DFT results

Task: estimate the GGA-PBEsol result for Sc2In2GaN5 (Cm).
Answer: calculated largest gap near E_F 1.680 eV and calculated gap between the highest occupied and lowest unoccupied levels 1.680 eV

Task: estimate the HSE06@PBE result for a neutral O vacancy defect (VO) (next to 1 Ge) in Sn2GeSiO8 (C2) (calculated in a cell of 24 atoms).
Answer: calculated largest gap near E_F 2.306 eV and calculated gap between the highest occupied and lowest unoccupied levels 2.306 eV

Q: What does HSE give for SnSi4 (Cm)?
A: The calculated largest gap near E_F is 0.635 eV and the calculated gap between the highest occupied and lowest unoccupied levels is 0.635 eV.

Q: What does PBE0 give for Al2PAs (P-4m2)?
A: The calculated largest gap near E_F is 2.944 eV and the calculated gap between the highest occupied and lowest unoccupied levels is 2.944 eV.

Task: estimate the HSE06@PBE result for Bi2SO5 (Aem2).
Answer: calculated largest gap near E_F 3.908 eV and calculated gap between the highest occupied and lowest unoccupied levels 3.908 eV

Q: What does mBJ give for AgCu7O4 (P2/m)?
A: The calculated largest gap near E_F is 0.847 eV and the calculated gap between the highest occupied and lowest unoccupied levels is 0.847 eV.

Task: estimate the PBE0@PBE result for a Ga atom occupying a Pb lattice site (GaPb) in scotlandite (PbSO3) (1/6 substitution) (remark: doubtful).
Answer: calculated largest gap near E_F 2.485 eV

Task: estimate the HSE06@PBE result for GaAl5N6 (Cm).
Answer: calculated largest gap near E_F 4.878 eV and calculated gap between the highest occupied and lowest unoccupied levels 4.878 eV

Task: estimate the GGA-PBEsol result for InVC2 (P3m1) (remark: doubtful: the k-points may have missed a band edge, or a crossing of bands).
Answer: calculated largest gap near E_F 0.462 eV and calculated gap between the highest occupied and lowest unoccupied levels 0.462 eV

Q: What does HSE06+D3(BJ) give for CdSbS2Cl (Pnma)?
A: The calculated largest gap near E_F is 2.418 eV and the calculated gap between the highest occupied and lowest unoccupied levels is 2.418 eV.

Task: estimate the PBE0@PBE result for the neutral O self-interstitial (O_i) in Hg2GeO4 (Fddd) (calculated in a cell of 28 atoms).
Answer: calculated largest gap near E_F 2.869 eV and calculated gap between the highest occupied and lowest unoccupied levels 2.869 eV

Task: estimate the rev-vdW-DF2 result for Bi substituting for Te in 2H-WTe2 (P63/mmc) (1 in 16).
Answer: calculated largest gap near E_F 0.611 eV and calculated gap between the highest occupied and lowest unoccupied levels 0.000 eV
When WTe2 (6-layer polytype, Pmn21) is measured, the band gap is 0.03 eV (film, doped, 2 layers, 10 K, ARPES).

Q: What does GGA-PBE give for a S atom occupying a Te lattice site (STe) (next to 3 Bi) in a sheet of GeBi2Te4 (1/16 substitution)?
A: The calculated largest gap near E_F is 0.274 eV and the calculated gap between the highest occupied and lowest unoccupied levels is 0.274 eV.

Task: estimate the LDA result for a Te atom occupying a Cl lattice site (TeCl) in α-BeCl2 (Ibam) (with 25% tellurium).
Answer: calculated largest gap near E_F 3.656 eV and calculated gap between the highest occupied and lowest unoccupied levels 0.404 eV

Task: estimate the GGA-PBEsol result for a neutral Si vacancy in TiSiO4 (F-43m) (24-atom cell).
Answer: calculated largest gap near E_F 3.572 eV and calculated gap between the highest occupied and lowest unoccupied levels 0.000 eV

Task: estimate the PBE+D3(BJ) result for a neutral H interstitial in Ga4TeSe2S (P3m1) (32-atom cell).
Answer: calculated largest gap near E_F 0.228 eV and calculated gap between the highest occupied and lowest unoccupied levels 0.000 eV

Task: estimate the LDA result for a Si atom occupying an Al lattice site (SiAl) in AlBN2 (P-4m2) (1/8 substitution).
Answer: calculated largest gap near E_F 2.981 eV and calculated gap between the highest occupied and lowest unoccupied levels 0.000 eV

Task: estimate the HSE result for NiO8ICl (R3).
Answer: calculated largest gap near E_F 3.842 eV, calculated gap between the highest occupied and lowest unoccupied levels 3.842 eV and largest local spin magnetic moment μ_spin 1.723 Bohr magnetons

Task: estimate the HSE06@PBE result for wurtzite ZnS (P63mc) (at a (0001) biaxial strain of -1%).
Answer: calculated largest gap near E_F 3.246 eV and calculated gap between the highest occupied and lowest unoccupied levels 3.246 eV
Measurements on unstrained ZnS (2H, P63mc) find a band gap of 3.91 eV (2 K, gap at Gamma).

Q: What does GGA-PBE give for WMo3S6Se2 (P3m1)?
A: The calculated largest gap near E_F is 0.266 eV and the calculated gap between the highest occupied and lowest unoccupied levels is 0.266 eV.

Q: What does HSE06@PBE give for LaAlO3 (Imma)?
A: The calculated largest gap near E_F is 5.598 eV and the calculated gap between the highest occupied and lowest unoccupied levels is 5.598 eV.
Experiment gives LaAlO3 (R-3c) a band gap of 5.6 eV (single crystal, optical measurement).

Q: What does HSEsol give for Sc2AlN3 (I4/mmm)?
A: The calculated largest gap near E_F is 1.262 eV and the calculated gap between the highest occupied and lowest unoccupied levels is 1.262 eV.

Q: What does GFN1-xTB (tight binding) give for an As atom occupying a Ge lattice site (AsGe) (site 1 of 5) in SiGe (Imm2) (with 10% arsenic)?
A: The calculated largest gap near E_F is 0.316 eV and the calculated gap between the highest occupied and lowest unoccupied levels is 0.000 eV.
When Si0.5Ge0.5 (alloy, amorphous) is measured, the optical gap is 1.45 eV (film, hydrogenated a-Si,Ge:H, about 50 at.% Ge, glow discharge, Tauc plot).

Q: What does GGA-PBE give for Sn2S3Se (Ima2)?
A: The calculated largest gap near E_F is 0.835 eV and the calculated gap between the highest occupied and lowest unoccupied levels is 0.835 eV.

Q: What does r2SCAN+rVV10 give for a S atom occupying a Cl lattice site (SCl) in LiCl (Immm) (+1.5% (110) epitaxial strain, dopant fraction 1/27)?
A: The calculated largest gap near E_F is 5.187 eV and the calculated gap between the highest occupied and lowest unoccupied levels is 0.913 eV.
In experiments on undoped LiCl (Fm-3m), the band gap is 9.4 eV.

Task: estimate the PBE+D3 result for a neutral F vacancy defect (VF) in Li4NF (I41/a) (calculated in a cell of 24 atoms).
Answer: calculated largest gap near E_F 0.259 eV and calculated gap between the highest occupied and lowest unoccupied levels 0.000 eV

Q: What does GGA-PBE give for PbCaTi2O6 (Pmm2)?
A: The calculated largest gap near E_F is 2.349 eV and the calculated gap between the highest occupied and lowest unoccupied levels is 2.349 eV.

Task: estimate the BLYP+D3(BJ) result for a neutral Ga vacancy in Ga2Al2SnO8 (C2/m) (39-atom cell).
Answer: calculated largest gap near E_F 2.595 eV and calculated gap between the highest occupied and lowest unoccupied levels 0.056 eV

Task: estimate the r²SCAN result for a Sb atom occupying a Ge lattice site (SbGe) in In2Ge2O7 (Fd-3m) (1/8 substitution).
Answer: calculated largest gap near E_F 1.790 eV and calculated gap between the highest occupied and lowest unoccupied levels 0.000 eV
As measured, undoped In2Ge2O7 (C2/m) has a band gap of 4.43 eV.

Q: What does r2SCANh give for 2H-AlN (at a (0001) biaxial strain of +1%)?
A: The calculated largest gap near E_F is 5.421 eV and the calculated gap between the highest occupied and lowest unoccupied levels is 5.421 eV.
Experiment gives unstrained AlN (2H, P63mc) a band gap of 6.2 eV (300 K).

Task: estimate the GGA-PBEsol result for a B atom occupying a Si lattice site (BSi) (site 2 of 2) in GeSi2N4 (Cc) (with 25% boron).
Answer: calculated largest gap near E_F 3.017 eV and calculated gap between the highest occupied and lowest unoccupied levels 0.000 eV

Q: What does HSE06@PBE give for LiC (Immm) (at a (100) biaxial strain of -1.5%)?
A: The calculated largest gap near E_F is 4.716 eV and the calculated gap between the highest occupied and lowest unoccupied levels is 4.716 eV.